DFT results

germanium monoxide (GeO), sheet by hybrid DFT (HSE06) -> calculated E_g 3.2 eV
MoSSe, sheet by PET-OMat-S (machine-learned potential) -> min. optical phonon freq. at Γ (imag. as negative) 199.9 cm⁻¹
CoCu (C2/m), C2/m-ordered by DFT (r2SCAN) -> calculated E_g 0.0 eV
W4Mo (C2/m), +0.8% biaxial strain in the (100) plane by DFT-PBE -> atomic volume 16 Å^3/atom
TaVS₂Se₂ (P3m1), fixed TaMoS₂Se₂ cell by PBE+D3(BJ) -> nearest-neighbor distance averaged over all atoms 2.453 Å, mean bond length between the V site and its 6 nearest neighbours 2.436 Å
HfWO₅ (I4mm) by PET-OMat-S (machine-learned potential) (remark: without LO-TO splitting) -> maximum zone-center phonon frequency (no LO-TO splitting) 991 cm⁻¹
AgNa₇O₄ (R-3m) by PBE+D3(BJ) -> electron effective mass m* 0.45 m0
YFeNi3B (P6/mmm) by DFT-PBE -> largest single-site spin moment (m_max) 2.570 μ_B
BiSbSe₂Te (R3m), +2.4% equibiaxial strain in (0001) by DFT (LDA) (remark: without LO-TO splitting) -> maximum zone-center phonon frequency (no LO-TO splitting) 172 cm⁻¹; vs measured: unstrained BiSbSe2Te (R3m): highest zone-centre phonon 186.6 cm⁻¹ (5 K, polarised Raman scattering)
RuNbO4 (Cmmm), +2.25% shear strain between [100] and [010] by DFT (r2SCAN) -> D(E) averaged from about 0.2 eV below to about 0.2 eV above E_F 0.376 states/eV per atom, spin polarization P close to the Fermi level -68.56 %, largest single-site spin moment (m_max) 1.013 μ_B
ordered Sc₀.₆In₀.₄N (I4/mmm) by DFT (LDA) (remark: doubtful: it includes the strain energy of another functional's geometry) -> formation energy per atom -1.5 eV per atom
Mg₂Mn₃AlSe₈ (R-3m) by revPBE -> D(E) averaged from about 0.4 eV below to about 0.4 eV above E_F 0.368 states/eV per atom, spin polarization P close to the Fermi level 66.76 %, largest single-site spin moment (m_max) 3.678 μ_B
nickel (Ni) by DFT-PBE -> atomic volume 11 Å^3/atom; vs measured: volume 10.94 Å³/atom (diffraction)
ordered GaTe₀.₂₅Se₀.₅S₀.₂₅ (R3m) by DFT (LDA) -> hole effective mass m_h* harmonically averaged over directions 0.300 m0, Hill-averaged shear modulus G_H 19.92 GPa, Hill-averaged Young's modulus 50.15 GPa, elastic stiffness c11 96.31 GPa, elastic stiffness c12 25.92 GPa
cubic lead hafnate (Pm-3m) by DFT-PBE -> Hill-averaged shear modulus G_H 87.45 GPa, Hill-averaged Young's modulus 223.3 GPa, elastic stiffness c11 321.5 GPa, elastic stiffness c12 89.05 GPa, elastic stiffness c44 72.19 GPa
tetragonal STO (I4/mcm), +1% [001] uniaxial strain by DFT-PBEsol -> strain energy 0.984 meV per atom, uniaxial tensile stress (negative in compression) 2.631 GPa